According to GGA-PBEsol, tetragonal Mg3NbAu4 (space group P4/mmm) (-1% equibiaxial strain in (001)) has a volume of 17.0 Å³/atom.
At the GGA-PBEsol level, orthorhombic HfNiSi3 (space group Cmmm) shows a volume of 14.6 Å³/atom.
According to HSE, monoclinic La6Bi3PS2 (space group C2/m) has a volume of 30.9 Å³/atom.
According to GGA-PBEsol, Cs2BaSrTe2F2 (space group P4mm) has a volume of 31.5 Å³/atom.
At the GGA-PBEsol level, tetragonal U2Ni2In (space group P4/mbm) (+1.6% equibiaxial strain in (001)) shows a volume of 18.3 Å³/atom.
According to HSE, cubic Rb3TaTe4 (space group I-43m) has a volume of 44.3 Å³/atom.
According to r²SCAN, tetragonal LiAg2TaSe4 (space group I-4) ([100] axis strained uniaxially by -1.5%) has a volume of 26.0 Å³/atom.
According to TPSS, SrCdW2O8 (space group I-4) has a volume of 13.8 Å³/atom.
At the MACE-MPA-0 (machine-learned potential) level, SrMn3O4 (space group P4/mmm) shows a volume of 15.4 Å³/atom.
According to rVV10, triclinic C4H4TlI3N2 (space group P-1) ([010] axis strained uniaxially by +0.75%) has a volume of 20.3 Å³/atom.
According to GGA-PBEsol, Sr2CuO2ClI (space group I4mm) has a volume of 20.0 Å³/atom.
In experiments on TaS2 (Fmm2), the volume is 35.06 Å³/atom (diffraction). According to r²SCAN+D3(BJ), cubic TaS2 (space group Pa-3) has a volume of 18.3 Å³/atom.
At the PET-OMAD-S (machine-learned potential) level, tetragonal In2GaBN4 (space group I-42m) shows a volume of 11.5 Å³/atom.
According to PET-OMat-S (machine-learned potential), tetragonal LaCo2GeSb (space group P4/nmm) has a volume of 18.6 Å³/atom.
At the GGA-PBEsol level, cubic Pt7Pd (space group Fm-3m) shows a volume of 14.9 Å³/atom.
According to GGA-PBEsol, tetragonal BaSr2Ti3O9 (space group P4/mmm) (+0.5% equibiaxial strain in (100)) has a volume of 12.2 Å³/atom.
According to MACE-MPA-0+D3(BJ) (machine-learned potential), triclinic C14H12N2S4 (space group P-1) (P = 2 GPa) has a volume of 10.4 Å³/atom.
In the lab, Na3AlF6 (P21/c) shows a volume of 11.79 Å³/atom (295 K, diffraction). At the HSE level, tetragonal Na3AlF6 (space group I4/mmm) shows a volume of 14.5 Å³/atom.
At the HSE level, GaTaO4 (space group Cmmm) shows a volume of 10.9 Å³/atom.
According to r²SCAN, tetragonal CrPd9Ag2 (space group P4/mmm) (moments aligned ferromagnetically) has a volume of 15.3 Å³/atom.
At the r²SCAN level, SrBaSb (space group I4/mmm) shows a volume of 39.8 Å³/atom.
According to r²SCAN, orthorhombic CaTl2Bi2 (space group Cmcm) (remark: doubtful: it relaxed to a cell whose proportions differ from the given one's by over 8%) has a volume of 31.8 Å³/atom.
At the r²SCAN level, tetragonal K2CP2 (space group I4/mmm) shows a volume of 37.9 Å³/atom.
According to MACE-MPA-0 (machine-learned potential), ScSn2TaO6 (space group Fm-3m) has a volume of 13.6 Å³/atom.
At the HSE level, tetragonal TaW2Mo3 (space group I4/mmm) shows a volume of 15.9 Å³/atom.
At the GGA-PBEsol level, tetragonal Zr2Fe2GeSb (space group I-42d) (moments aligned ferromagnetically) shows a volume of 17.9 Å³/atom.
According to HSE06+D3(BJ), Y2SSe2 (space group R3m) has a volume of 25.9 Å³/atom.
In the lab, Al2Se3 (Cc) shows a volume of 24.63 Å³/atom (diffraction). At the GGA-PBEsol level, monoclinic Al2Se3 (space group C2/c) shows a volume of 21.0 Å³/atom.
At the PET-MAD-S 1.6 (machine-learned potential) level, tetragonal Ba2In5Al3 (space group P-4m2) (P = 1.5 GPa) shows a volume of 26.6 Å³/atom.
According to GGA-PBEsol, Mg3Be2Se4Te (space group R3m) has a volume of 23.4 Å³/atom.
At the GGA-PBEsol level, CuPt-ordered In2PAs shows a volume of 26.8 Å³/atom.
At the DFT-LDA level, orthorhombic WSnS4 (space group Pmmn) (remark: doubtful: it relaxed to a cell whose proportions differ from the given one's by over 8%) shows a volume of 19.6 Å³/atom.